DFT results

Vanadium substituting for Ga in AsGa (1 in every 16 substituted) was studied in GW (G0W0@r2SCAN), where its calculated widest gap in the density of states around E$_F$ equals 1.448 eV and its calculated energy of the lowest unoccupied state relative to the highest occupied state equals 1.448 eV. Experiment gives undoped AsGa (cubic, F-43m) a band gap of 1.42 eV (direct).
Neutral $\mathrm{F_{i}}$ in double perovskite Ca$_2$InO$_6$Os (simulation box of 40 atoms) was studied in r2SCAN+D3(BJ)-ATM (remark: not the ground state), where its calculated widest gap in the density of states around E$_F$ equals 0.565 eV and its calculated energy of the lowest unoccupied state relative to the highest occupied state equals 0.000 eV.
Within PBE0, AgC$_2$N$_3$ [#62] is found to have a calculated widest gap in the density of states around E$_F$ of 5.608 eV and a calculated energy of the lowest unoccupied state relative to the highest occupied state of 5.608 eV.
Within r2SCAN, $\mathrm{F_{O}}$ (site 1 of 3) in keatite (O$_2$Si) (1 in every 24 substituted) is found to have a calculated widest gap in the density of states around E$_F$ of 2.819 eV and a calculated energy of the lowest unoccupied state relative to the highest occupied state of 2.411 eV. When undoped O2Si (phase not stated) is measured, the band gap is 9.0 eV (300 K).
$\mathrm{Al_{Ga}}$ in GaIn$_2$P$_3$ [#4] (1 in every 4 substituted) was studied in HSE06, where its calculated widest gap in the density of states around E$_F$ equals 1.771 eV and its calculated energy of the lowest unoccupied state relative to the highest occupied state equals 1.771 eV.
Within HSE12, Rb4KI5 [Immm] is found to have a calculated widest gap in the density of states around E$_F$ of 5.121 eV and a calculated energy of the lowest unoccupied state relative to the highest occupied state of 5.121 eV.
$\mathrm{P_{Se}}$ (4-fold site) in Cd$_3$PbSe$_2$Te$_2$ [#8] (1 in every 8 substituted) was studied in N12 (remark: doubtful), where its calculated widest gap in the density of states around E$_F$ equals 0.358 eV.
Neutral $\mathrm{Sb_{Ga}}$ (next to 4 P) in Ga$_8$P$_5$Sb$_3$ [#146] (simulation box of 32 atoms) was studied in HSEsol, where its calculated widest gap in the density of states around E$_F$ equals 0.394 eV and its calculated energy of the lowest unoccupied state relative to the highest occupied state equals 0.394 eV.
Within r2SCAN, Br substituting for Te in Cs2NaLiTe2 [P-4m2] (1 in 8) is found to have a calculated widest gap in the density of states around E$_F$ of 2.502 eV and a calculated energy of the lowest unoccupied state relative to the highest occupied state of 0.000 eV.
Within DD-r2SCANH, AlGa$_2$N$_3$ [#157] is found to have a calculated widest gap in the density of states around E$_F$ of 4.600 eV and a calculated energy of the lowest unoccupied state relative to the highest occupied state of 4.600 eV. In experiments on AlGa2N3 (alloy, P63mc), the band gap is 4.09 eV (film, photoluminescence peak).
Within HSE06, $\mathrm{P_{Se}}$ in Cd$_2$GeSe$_4$ [#82] (1 in every 20 substituted) is found to have a calculated widest gap in the density of states around E$_F$ of 1.457 eV, a calculated energy of the lowest unoccupied state relative to the highest occupied state of 1.457 eV, a total magnetization of the cell of 1 μB and a maximum spin magnetic moment on a single atom of 0.458 μB.
Within HSE06+D3(BJ), $\mathrm{Ti_{Bi}}$ in Bi$_2$Ge$_3$O$_9$ [#176] (1 in every 4 substituted) (remark: doubtful) is found to have a calculated widest gap in the density of states around E$_F$ of 2.863 eV.
Within r2SCAN, neutral $\mathrm{B_{i}}$ in BMgO$_3$Rb [#198] (simulation box of 24 atoms) is found to have a calculated widest gap in the density of states around E$_F$ of 3.408 eV and a calculated energy of the lowest unoccupied state relative to the highest occupied state of 1.194 eV.
$\mathrm{Pb_{Li}}$ in H$_6$Li$_2$O$_6$Pt [#147] (1 in every 6 substituted) was studied in DD-r2SCANH, where its calculated widest gap in the density of states around E$_F$ equals 2.421 eV, its calculated energy of the lowest unoccupied state relative to the highest occupied state equals 0.000 eV, its total magnetization of the cell equals 1 μB and its maximum spin magnetic moment on a single atom equals 0.223 μB.
$\mathrm{P_{S}}$ (site 3 of 3) in GaIn$_7$S$_3$Se$_5$ [#156] (1 in every 12 substituted) was studied in r2SCAN50 (remark: doubtful), where its calculated widest gap in the density of states around E$_F$ equals 2.163 eV.
Within LC-ωPBE, beta-InSe is found to have a calculated widest gap in the density of states around E$_F$ of 5.633 eV and a calculated energy of the lowest unoccupied state relative to the highest occupied state of 5.633 eV. Measurements on it find a band gap of 1.28 eV.
$\mathrm{Pt_{Mg}}$ (6-fold site) in ordered inverse spinel Mg$_2$O$_4$Ti (1 in every 8 substituted) was studied in N12, where its calculated widest gap in the density of states around E$_F$ equals 0.994 eV and its calculated energy of the lowest unoccupied state relative to the highest occupied state equals 0.994 eV.
Within HSE06, $\mathrm{As_{Se}}$ in Pb$_4$S$_3$Se [#2] (1 in every 4 substituted) is found to have a calculated widest gap in the density of states around E$_F$ of 0.410 eV and a calculated energy of the lowest unoccupied state relative to the highest occupied state of 0.000 eV.
Within r2SCAN, a neutral Te-on-Pb antisite (site 1 of 4) in Pb8S4Se3Te [P-1] (32-atom cell) is found to have a calculated widest gap in the density of states around E$_F$ of 0.356 eV and a calculated energy of the lowest unoccupied state relative to the highest occupied state of 0.356 eV.
Within HSE06, neutral $\mathrm{F_{i}}$ in Br$_5$K$_2$Li$_3$ [#12] (simulation box of 30 atoms) is found to have a calculated widest gap in the density of states around E$_F$ of 3.983 eV, a calculated energy of the lowest unoccupied state relative to the highest occupied state of 1.619 eV, a total magnetization of the cell of 1 μB and a maximum spin magnetic moment on a single atom of 0.387 μB.
Within GW (G0W0@r2SCAN), neutral $\mathrm{Si_{Te}}$ in Mg$_2$SiTe$_4$ [#121] (simulation box of 56 atoms) is found to have a calculated widest gap in the density of states around E$_F$ of 2.441 eV and a calculated energy of the lowest unoccupied state relative to the highest occupied state of 2.441 eV.
$\mathrm{Cu_{Ca}}$ in K2NiF4-type Ca$_2$O$_4$Si (1 in every 10 substituted) was studied in r2SCAN+D3(BJ)-ATM, where its calculated widest gap in the density of states around E$_F$ equals 3.894 eV and its calculated energy of the lowest unoccupied state relative to the highest occupied state equals 0.849 eV.
Within r2SCAN, As substituting for S in chalcopyrite CuInS2 [I-42d] (1 in 16) is found to have a calculated widest gap in the density of states around E$_F$ of 0.295 eV and a calculated energy of the lowest unoccupied state relative to the highest occupied state of 0.000 eV. Experiment gives undoped CuInS2 (chalcopyrite, I-42d) a band gap of 1.43 eV.
Within RS-DDH, delafossite CuGaO2 [R-3m] is found to have a calculated widest gap in the density of states around E$_F$ of 2.480 eV and a calculated energy of the lowest unoccupied state relative to the highest occupied state of 2.480 eV. Measurements on it find a band gap of 2.55 eV (powder, optical absorption).
B$_3$Ga$_2$P$_5$ [#44] was studied in HSE06, where its calculated widest gap in the density of states around E$_F$ equals 0.866 eV and its calculated energy of the lowest unoccupied state relative to the highest occupied state equals 0.866 eV.
A neutral Sc vacancy (site 3 of 3) in Sc5InN6 [Pmmm] (24-atom cell) was studied in PBEsol, where its calculated widest gap in the density of states around E$_F$ equals 1.153 eV and its calculated energy of the lowest unoccupied state relative to the highest occupied state equals 0.000 eV.
Within PBEsol, $\mathrm{Bi_{Ge}}$ in GeN$_4$SiZn$_2$ [#82] (1 in every 4 substituted) (remark: doubtful: the moment doesn't fit the electron count, so bands are partly filled on this k-mesh) is found to have a calculated widest gap in the density of states around E$_F$ of 1.085 eV and a calculated energy of the lowest unoccupied state relative to the highest occupied state of 0.000 eV.
$\mathrm{Y_{La}}$ (7-fold site) in AuLa$_3$S$_6$ [#2] (1 in every 9 substituted) was studied in AM05, where its calculated widest gap in the density of states around E$_F$ equals 0.932 eV and its calculated energy of the lowest unoccupied state relative to the highest occupied state equals 0.932 eV.
$\mathrm{Au_{Zn}}$ in LiNbO3-type GeO$_3$Zn [#161] (1 in every 8 substituted) was studied in rVV10+U (remark: doubtful), where its calculated widest gap in the density of states around E$_F$ equals 0.609 eV.
Within DSH, RbTe [#55] is found to have a calculated widest gap in the density of states around E$_F$ of 2.253 eV and a calculated energy of the lowest unoccupied state relative to the highest occupied state of 2.253 eV.
Neutral $\mathrm{Va_{S}}$ (next to 5 Pb and 1 Sn) in CdPb$_6$S$_8$Sn [#10] (simulation box of 32 atoms) was studied in HSE06, where its calculated widest gap in the density of states around E$_F$ equals 0.734 eV and its calculated energy of the lowest unoccupied state relative to the highest occupied state equals 0.734 eV.
$\mathrm{Nb_{W}}$ in O$_3$W [#57] (1 in every 8 substituted) was studied in HSE06 (remark: doubtful: the cell isn't fully relaxed), where its calculated widest gap in the density of states around E$_F$ equals 2.847 eV and its calculated energy of the lowest unoccupied state relative to the highest occupied state equals 0.000 eV. Measurements on undoped O3W (phase not stated) find a band gap of 2.8 eV (orthorhombic).